Calculated properties

half-Heusler IrTiAs, (110) face, 6.2 Å film by r2SCAN meta-GGA -> work function 4.17 eV
MgIr2Sn2 (space group P-3m1), (11-20) surface, 8.9 Å film by HSE06 hybrid DFT (remark: doubtful: it includes the strain energy of another functional's geometry) -> surface energy 1.17 J/m2
PdPtMo, (110)-oriented film, about 11 Å thick (on the ordered crystal's own axes), with Ag for the outermost Pd by HSE06 hybrid DFT -> calculated band gap 0.00 eV
IrCs2Cl4Br2 (space group I4/mmm) by SCAN+rVV10 -> net moment 0.11 μB/atom
W2SrO6 (space group C2/m), (010) face, 13.2 Å film by DFT (PBEsol) -> ionization energy 5.96 eV
CuMoTi6 (space group I4/mmm), (100) face, 10.7 Å film by DFT (PBEsol) -> surface energy 2.00 J/m2
ordered Ba0.5Sr3.5PdAu3 (space group Fmm2) by r2SCAN meta-GGA -> density of states within about 0.4 eV of the Fermi level 0.517 states/eV per atom, energy of mixing from Sr4PdAu3 and Ba4PdAu3 in the Pmm2 structure 2.666 meV/atom
La3Ba (space group P4/mmm), (110) face, 10.5 Å film by HSE06 hybrid DFT -> work function 2.42 eV
ordered Mg0.5Cd0.5S (space group Pna21), (010) face, 8.1 Å film by r2SCAN meta-GGA -> ionization energy 6.65 eV
AgRh4La2As3 (space group C222), substitutional Pt on the Rh site (PtRh) (site 2 of 3), 1 in 12 by HSE06 hybrid DFT -> substitution energy 0.55 eV
Ga2B4As3Sb3 (space group P3m1), neutral Sb vacancy (site 3 of 3), 36-atom cell by DFT (PBEsol) -> calculated gap between filled and empty levels 0.000 eV
Cu3ZrHf (space group Cmcm), (010) face, 12.6 Å film by vdW-DF3-opt2 -> density of states within about 0.2 eV of the Fermi level 0.600 states/eV per atom
ordered Sn0.0625Ge0.375Si0.5625 (space group Pm), neutral interstitial Li atom (Li_i), 32-atom cell, from the pure elements by PET-OMat-S (machine-learned potential) -> defect formation energy -0.02 eV
In2Au5Sb2 (space group P-3m1), (11-20) face, 4.1 Å film by r2SCAN meta-GGA -> work function 4.73 eV
La2Cd2PSbO2 (space group P4mm), Sn substituting for Sb, 1 in 4 by DFT (PBEsol) (remark: doubtful) -> net spin moment of the cell 0.322 μB, largest spin moment on one atom 0.065 μB
ScAcTeO6 (space group P312), (11-20) face, 5.4 Å film by r2SCAN meta-GGA -> surface energy 1.19 J/m2
IrNiCuS4 (space group Imma), substitutional Mn on the Ni site (MnNi), 1 in 4 by DFT (PBEsol) -> density of states within about 0.4 eV of the Fermi level 0.468 states/eV per atom, spin polarisation near the Fermi level -0.95 %, net spin moment of the cell 2.676 μB, largest spin moment on one atom 2.585 μB
Cs2SeTeS (space group Cc) by HSE06 hybrid DFT -> energy of mixing from Cs2SeS2 and Cs2SeTe2 in the Cmc21 structure 17.56 meV/atom
Al4NiLa2Ge2 (space group I4/mmm), (101) face, 4.1 Å film by r2SCAN meta-GGA -> surface energy 1.29 J/m2
Mg3Au2Ag2 (space group R-3m) by DFT-LDA -> density of states within about 0.2 eV of the Fermi level 0.284 states/eV per atom
BaSrRhGe (space group R3m) by r2SCAN meta-GGA -> density of states within about 0.2 eV of the Fermi level 1.000 states/eV per atom
MnNiCo6B4 (space group Amm2) by MACE-MPA-0 (machine-learned potential) -> transverse speed of sound in a polycrystal 3.794 km/s, elastic Debye temperature 611.5 K
TiSnSSe3, neutral Se vacancy (site 5 of 6) in a sheet, 36-atom cell, from the pure elements by r2SCAN meta-GGA -> defect formation energy 0.56 eV
delafossite CuScO2 (space group R-3m), substitutional Te on the Sc site (TeSc), 1 in 7 by revPBE0 (remark: doubtful) -> calculated widest gap near the Fermi level 2.048 eV; vs observed: undoped CuScO2 (3-layer polytype, R-3m): optical gap = 3.88 eV (powder, UV-vis absorption spectra)